Within PET-OMat-S (machine-learned potential), rhombohedral InBNAs in R3m (in the unit cell of InBNP) is found to have a GH of 60.45 GPa, an isotropic Young's modulus in the Voigt–Reuss–Hill (VRH) scheme of 160.6 GPa, an elastic modulus C11 of 262.3 GPa, an elastic modulus C12 of 96.20 GPa, an elastic modulus C13 of 84.22 GPa and an elastic modulus C33 of 360.2 GPa.
ZnTe in F-43m was studied in PBEsol, where its GH equals 23.56 GPa, its isotropic Young's modulus in the Voigt–Reuss–Hill (VRH) scheme equals 61.12 GPa, its elastic modulus C11 equals 71.06 GPa, its elastic modulus C12 equals 39.77 GPa and its elastic modulus C44 equals 31.00 GPa. As measured, ZnTe (F-43m) has a shear modulus of 23.4 GPa, a Young's modulus of 61.1 GPa, a C11 of 71.3 GPa (300 K), a C12 of 40.7 GPa (cubic) and a C44 of 31.15 GPa (cubic, single crystal, 298 K, constant E).
Within PET-OMat-S (machine-learned potential), cubic TiWCo4 in F-43m is found to have a GH of 120.0 GPa, an isotropic Young's modulus in the Voigt–Reuss–Hill (VRH) scheme of 303.3 GPa, an elastic modulus C11 of 345.4 GPa, an elastic modulus C12 of 147.7 GPa and an elastic modulus C44 of 136.7 GPa.
trigonal Cd2AsCl in P3m1 was studied in PBE (remark: doubtful), where its GH equals 3.79 GPa, its isotropic Young's modulus in the Voigt–Reuss–Hill (VRH) scheme equals 10.82 GPa, its elastic modulus C11 equals 46.51 GPa, its elastic modulus C12 equals 43.35 GPa, its elastic modulus C13 equals 12.48 GPa and its elastic modulus C33 equals 24.97 GPa.
Within SevenNet-0 (machine-learned potential), monoclinic Ta5HfC3Si3 in Cm is found to have a GH of 68.41 GPa and an isotropic Young's modulus in the Voigt–Reuss–Hill (VRH) scheme of 183.9 GPa.
monoclinic Ga2AlAs3 in Cm (Cm configuration, 50% heteroatomic pairs) was studied in SevenNet-0 (machine-learned potential), where its GH equals 28.76 GPa and its isotropic Young's modulus in the Voigt–Reuss–Hill (VRH) scheme equals 74.57 GPa.
Within PET-OMAD-S (machine-learned potential), hexagonal VSiC2 in P6_3mc is found to have a GH of 99.48 GPa, an isotropic Young's modulus in the Voigt–Reuss–Hill (VRH) scheme of 256.9 GPa, an elastic modulus C11 of 374.1 GPa, an elastic modulus C12 of 124.2 GPa, an elastic modulus C13 of 121.3 GPa and an elastic modulus C33 of 365.6 GPa.
Within SevenNet-0 (machine-learned potential), tetragonal NbIrCoAl in P4mm is found to have a GH of 43.65 GPa, an isotropic Young's modulus in the Voigt–Reuss–Hill (VRH) scheme of 124.6 GPa, an elastic modulus C11 of 315.1 GPa, an elastic modulus C12 of 268.2 GPa, an elastic modulus C13 of 271.9 GPa and an elastic modulus C33 of 331.0 GPa.